Calculated properties

r²SCAN+D3(BJ) gives SnCdO2 (P21/m) a ΔHf of -1.26 eV atom⁻¹.

HSE06 hybrid DFT gives Si3GeSn2 (Imm2) a theoretical smallest direct gap of 0.759 eV.

SevenNet-0 (machine-learned potential) gives CoNi2Sn6 (P-3m1) a modulus of rigidity (Hill average) of 20.15 GPa, a Young's modulus E in the Hill approximation of 55.98 GPa, a C11 of 109.4 GPa, a C12 of 69.28 GPa, a C13 of 73.15 GPa and a C33 of 104.6 GPa.

BLYP predicts that KNiS6I (P312) (remark: doubtful: it includes the strain energy of another functional's geometry) has a ΔHf of 0.10 eV atom⁻¹.

r2SCAN meta-GGA predicts that Na2WO4 (Cmcm) has an electron band mass of 0.67 m_e.

DFT (PBEsol) predicts that Sb (Pm-3m) has an average volume per atom of 28.7 Å3/atom. Experimentally, Sb (Pm-3m) has a volume of 31.55 Å³/atom (diffraction).

optB88-vdW gives NbO2 (Fm-3m) (at p = 6 GPa) a theoretical energy gap of 0.00 eV. Measurements on NbO2 (I41/a) at ambient pressure find a band gap of 0.88 eV.

DFT-LDA predicts that TaMo (Cmmm) (using the WMo cell parameters) has a density of states within about 0.2 eV of the Fermi energy of 0.622 states/eV per atom and a mean Fermi velocity ⟨vF⟩ of 7.449 10⁵ m/s.